First-principles data

crystal & space group & theory & result & measured \\
\hline
CsBO2 & #167 & diffusion Monte Carlo on cohesion (with LDA's fixed nodes) & cohesive energy by diffusion Monte Carlo 5.531 eV per atom & - \\
MgNi4O5(O2)2 & #13 & r2SCAN+DMFT at 600 K & share of one kind of magnetic ion in the states at the poorer edge of the gap by DMFT 4 % & - \\
(0001) Y2FeRh3 surface & #194 & r2SCAN & surface energy 1.9 J/m2 & - \\
NaCuO & #139 & r2SCAN & shear modulus 25 GPa; Young's modulus 64 GPa & - \\
Sr6Y3Cu8FeO22 & #10 & r2SCAN+U & shear modulus 65 GPa; Young's modulus 169 GPa & - \\
TiO(SO4) & #15 & r2SCAN & formation energy -2.2 eV/atom & TiO(SO4) (phase not stated): formation enthalpy -1637 kJ/mol (298 K) \\
alpha′-FeCo & - & OFR2 & volume 11 Å³/atom & volume 11.66 Å³/atom (diffraction) \\
LiMgAs & P4/nmm & r2SCAN & volume 20 Å³/atom & - \\
BaSnO3 & #148 & HSE06 & calculated least direct gap 4.82 eV & BaSnO3 (Pm-3m): smallest direct gap 3.5 eV (single crystal, onset of direct absorption, approximate, ellipsometry) \\
CuRuO4 & Cmmm & r2SCAN & formation energy -0.9 eV/atom & - \\
Ag3SbO4 & #91 & r2SCAN+rVV10 & volume 14 Å³/atom & - \\
(10-13) Hf2Fe3Si surface & #194 & r2SCAN+rVV10 & surface energy 2.9 J/m2 & - \\